Computed values

Within GW (G0W0 from PBEsol), ferroelectric LiTaO3 in R3c (+2.4% biaxial strain in the (11-20) plane) is found to have a calculated VBM–CBM gap of 5.3 eV. Experimentally, unstrained LiTaO3 (R3c) has a band gap of 4.7 eV.
Within r²SCAN+D3(BJ), Au2AgSn in Amm2 is found to have a calculated VBM–CBM gap of 0.0 eV.
HgBi2O6 in P42/mnm was studied in GGA-PBE, where its calculated VBM–CBM gap equals 0.0 eV.
half-Heusler MgAuSn was studied in GGA-PBEsol, where its calculated VBM–CBM gap equals 0.0 eV.
CSi7 in Pmm2 (external pressure of 2 GPa) was studied in r²SCAN, where its calculated VBM–CBM gap equals 0.0 eV.
Within LDA, CsAgF2 in R-3m is found to have a calculated VBM–CBM gap of 1.7 eV.
YGa2N3 in P-3m1 was studied in LDA (VWN)+SOC, where its calculated VBM–CBM gap equals 1.0 eV.
Within HSE06@PBE, InBAlN3 in P21 (uniaxial strain ∥ [010]: -3.6%) is found to have a calculated VBM–CBM gap of 3.4 eV.
Within LDA, WReS4 in Pm is found to have a calculated VBM–CBM gap of 0.0 eV.
Within AM05, Sc2ZnSi in P4/mmm (external pressure of 6 GPa) is found to have a calculated VBM–CBM gap of 0.0 eV.
Within HSE06@PBE, lithium bismuthate (LiBiO3) in R-3c (fixed LiNbO3 cell) is found to have a calculated VBM–CBM gap of 2.7 eV. Experiment gives unstrained LiBiO3 (Pccn) a band gap of 1.63 eV.
Within PBE+U, manganese(II) tungstate (MnWO4) in P2/c (↑↓↑↓ spin stacking of (100) planes) is found to have a calculated VBM–CBM gap of 2.5 eV.
Within AM05, L12-ordered Fe3Pt (external pressure of 3 GPa) is found to have a calculated VBM–CBM gap of 0.0 eV.
Within GGA-PBEsol, In5N2As3 in R3m (uniaxial strain ∥ [0001]: +1.6%) is found to have a calculated VBM–CBM gap of 0.0 eV.
Within optB88-vdW, Cu4ICl3 in P-43m (-3% biaxial strain in the (111) plane, other dimensions held) is found to have a calculated VBM–CBM gap of 0.7 eV.
Within LDA, α-GeSe in Pnma is found to have a calculated VBM–CBM gap of 0.6 eV. As measured, it has a band gap of 1.0 eV (single crystal, optical absorption).
Within SCAN, a sheet of Sn3GeSSe7 (+2% biaxial strain in its plane) is found to have a calculated VBM–CBM gap of 0.8 eV.
Within r²SCAN, B2NAs in R3m (fixed B2NP cell) is found to have a calculated VBM–CBM gap of 0.0 eV.
ordered Hf0.75Zr0.25O2 in P-42m was studied in HSE06@PBE, where its calculated VBM–CBM gap equals 6.4 eV.
Within GW (G0W0 from PBE), CuInCl4 in Cmmm (external pressure of 6 GPa) is found to have a calculated VBM–CBM gap of 1.1 eV.
hexagonal close-packed zirconium (uniaxial strain ∥ [0001]: -0.5%) was studied in revPBE, where its calculated VBM–CBM gap equals 0.0 eV. Experimentally, unstrained Zr (P63/mmc) has a band gap of 0 eV (a metal, no gap).
Within PW91, CrMn2GaN in P4/mmm (ordered P4/mmm structure with 33% unlike-atom pairs) is found to have a calculated VBM–CBM gap of 0.0 eV.
Within AM05, ordered Mg0.25Zn0.75O in P3m1 (under biaxial strain of -2.4% in the (11-20) plane) is found to have a calculated VBM–CBM gap of 1.3 eV. Experimentally, Mg0.25Zn0.75O (alloy, wurtzite, P63mc) has a band gap of 3.8 eV (film, 300 K, optical absorption).
GeSn2N4 in Pm was studied in HSE06@PBE, where its calculated VBM–CBM gap equals 1.6 eV.